Pt3CoSi4 (P21/m), +3% biaxial strain in the (010) plane
functional: TPSS
cell volume per atom: 14 Å³/atom

Hf2N2S (No. 194)
functional: RPBE
theoretical E_gap: 1.0 eV

RuPdGe2 (P21)
functional: DFT (PBEsol)
formation energy from the elements: -0.4 eV atom⁻¹

copper oxide CuO (No. 186)
functional: MACE-MPA-0 (machine-learned potential)
remark: doubtful: it relaxed to a cell whose proportions differ from the given one's by over 8%
cell volume per atom: 12 Å³/atom
measured: CuO (C2/c): volume = 10.13 Å³/atom (diffraction)

MgCd3Zn2S6 (P3m1), -1% biaxial strain in the (0001) plane
functional: PET-OMat-S+D3(BJ) (machine-learned potential)
strain energy per atom: 1.514 meV per atom
average of the two in-plane principal stresses (tension taken as positive): -1.066 GPa

ZrTiSi4 (F222)
functional: DFT (r2SCAN)
density of states within about 0.2 eV of the Fermi energy: 0.324 states/eV per atom

tetragonal LaC2 (I4/mmm)
functional: DFT (PBE)
a-axis lattice constant: 3.951 Å
unit-cell edge length c: 6.575 Å
crystal density: 5.271 g/cm³
mean nearest-neighbour distance: 1.743 Å
measured: a = 3.94, c = 6.572 Å (body-centred tetragonal), density = 5.29 g/cm³ (tetragonal, 298 K)

InAlO3 (R3m)
functional: WC
remark: doubtful
directional harmonic mean hole mass ⟨1/m_h*⟩⁻¹: 1.493 m_e

ordered Si1.5Ge0.5C (No. 119), -3% biaxial strain in the (001) plane
functional: DFT (LDA)
cell volume per atom: 13 Å³/atom

BaBC7 (No. 38)
functional: DFT (PBE)
theoretical E_gap: 0.0 eV

rocksalt YAs (No. 225)
functional: AM05
bulk modulus: 81 GPa

GeSi6C (No. 6)
functional: MACE-MPA-0 (machine-learned potential)
cell volume per atom: 18 Å³/atom

fcc Fe
functional: DFT (PBEsol)
remark: not the ground state
magnetization M: 0.4 μB per atom
measured: Fe (fcc, Fm-3m): saturation moment per atom = 2.5 μB (film, metastable fcc, epitaxial, high-spin, lattice constant 3.65 A)

tungsten molybdenum silicide W2MoSi6 (No. 21), +0.5% biaxial strain in the (001) plane
functional: DFT (PBEsol)
cell volume per atom: 13 Å³/atom

SiC (No. 8)
functional: DFT (PBE)
smallest separation between any silicon atom and another atom: 1.903 Å

ZrHfCSe (No. 160), +1.2% biaxial strain in the (0001) plane
functional: WC
cell volume per atom: 16 Å³/atom